DFT results

## CoPt7 (Fm-3m), neutral Pt vacancy
r2SCAN with the RPA's correction results
energy of a vacancy of Pt with the RPA's correction: 1.63 eV

## CsCl-type IrGa (Pm-3m)
r2SCAN results
shear modulus: 69 GPa
Young's modulus: 188 GPa

## matlockite-type BaIF (001) surface (P4/nmm)
r2SCAN results
surface energy: 0.08 J/m²

## Ca2Sb2S5 (001) surface (P21/c)
r2SCAN+rVV10 results
surface energy: 0.43 J/m²

## In3LaS6 (P21/m), neutral v_S, S-rich conditions
r2SCAN+rVV10 results
formation energy: 2.07 eV

## HgCuAgGeTe4 (102) surface (I-4)
r2SCAN+rVV10 results
surface energy: 0.42 J/m²

## CuHf3O (Cmcm)
r2SCAN+rVV10 results
shear modulus: 85 GPa
Young's modulus: 219 GPa

## Bi2AsTe (01-15) surface (R-3m)
r2SCAN+rVV10 results
remark: perhaps lowered by a distortion
surface energy: 0.38 J/m²

## Ca4Sb2S (I-42d)
HSE06 results
volume: 28.4 Å³ per atom

## Ti3Pb2O8 (C2/m), neutral v_O
r2SCAN results
remark: unsure
change of the net moment by a vacancy: 0.00 μB

## ordered W0.75Mo0.25 (Fm-3m)
r2SCAN+rVV10 results
formation energy: 0.00 eV per atom

## MnCa2F6 (I4/mmm)
r2SCAN+U+rVV10 results
largest atomic moment: 4.43 μB
magnetisation: 0.00 T
lead of parallel spins over the best other order: -5 meV per magnetic atom

## perovskite-type Rh3ScB
r2SCAN results
computed band gap: 0.00 eV

## α-Li2O
HSE06 results
formation energy: -1.89 eV per atom
measured: formation enthalpy -598 kJ/mol (298 K, Kubaschewski thermochemical tables)

## BaSCNCl (P21/m)
HSEsol results
computed band gap: 5.15 eV

## ordered ZnTe0.75S0.25 (Pmm2)
r2SCAN+rVV10 results
bulk modulus: 57 GPa

## quadruple perovskite V4Pd3CaO12
r2SCAN results
density: 6.22 g/cm³
energy above competing phases: 145 meV/atom
cohesive energy: 5.41 eV/atom
states at Fermi level: 0.36 per eV per atom

## Al31NiV64C32 (P-6m2)
PBEsol results
net magnetic moment: 0.00 μB per atom

## Sn18PtZr30Si5 (R-3m)
r2SCAN results
bulk modulus: 117 GPa

## In2MgN2 (R-3m)
HSE06 results
complexity factor of the holes in HSE06: 19.5
hole mass in HSE06, in the lightest direction: 0.19 mₑ
hole mass in HSE06, in the heaviest direction: 3.96 mₑ
least vertical distance from the holes' band to the next, near its edge, in HSE06: 0.38 eV
assured complexity factor of the holes in HSE06: 19.5
assured density-of-states mass of the holes in HSE06: 3.82 mₑ

## Mg32Pt16CuSn15 (Fmm2)
r2SCAN results
net magnetic moment: 0.00 μB per atom

## FeCoNi3 (Cm)
r2SCAN results
bulk modulus: 210 GPa

## Cu4KSb2 (0001) surface (R-3m)
PBEsol results
surface energy: 0.35 J/m²

## Ta2ScC3 (010) surface (Immm)
r2SCAN results
surface energy: 1.57 J/m²

## As2Se3 (P21/c)
the study of doping limits (r2SCAN+rVV10, against HSE06's band edges) results
n-type doping limit below the conduction-band bottom: 0.23 eV
p-type doping limit above the valence-band top: -0.08 eV
higher doping limit: 0.23 eV

## Ti4GeN2 (001) surface (Cmcm), sites: 1
RPA, on RPBE's structures results
adsorption energy of H in the RPA: -1.28 eV

## Ca12SeO11F12 (P1)
r2SCAN results
net magnetic moment: 0.00 μB per atom

## PdAgF4 (C2/m)
r2SCAN results
largest atomic moment: 0.63 μB
magnetisation: 0.00 T
lead of parallel spins over the best other order: -18 meV per magnetic atom

## AgP15 (P-1), scheme: MBD-FI, parts: layers
HSE06+MBD-FI (on r2SCAN+rVV10's structures) results
exfoliation energy in HSE06+MBD-FI: 19.9 meV/Å²

## Ca3Bi2Ge3O12 (Ia-3d)
r2SCAN results
formation energy: -2.20 eV per atom

## Li2SrSiS4 (I-42m)
r2SCAN+U ΔSCF, scaled to measurement results
estimated energy of Ce³⁺'s lowest 4f-5d absorption: 3.22 eV

## jeppeite (Ti6K2O13)
HSE06 results
computed least direct gap: 4.57 eV
measured: band gap 3.5 eV (powder)